Calculations on HfTiNbN₃ (space group I4mm) (under biaxial strain of +1.5% in the (110) plane) with PBEsol yield a lattice constant a of 3.107 Å, a lattice constant c of 13.37 Å, a density of 9.298 g/cm³, a mean distance to the nearest neighbour of 2.140 Å, a shortest distance from Ti to its first shell of neighbours of 2.125 Å and a longest distance from Ti to its first shell of neighbours of 2.340 Å. Calculations on rutile MgF₂ (space group P4₂/mnm) (under biaxial strain of +2% in the (001) plane) with PBE yield a strain normal to the (001) plane of -1.124 %. With TPSS, we obtain for TaPbS₂ (space group P6₃/mmc) a calculated band gap of 0.00 eV. Experimentally, it has a band gap of 0 eV (a metal, no gap). Calculations on Zr2SSe3 (space group P3m1) with LDA yield a formation energy of -1.43 eV/atom.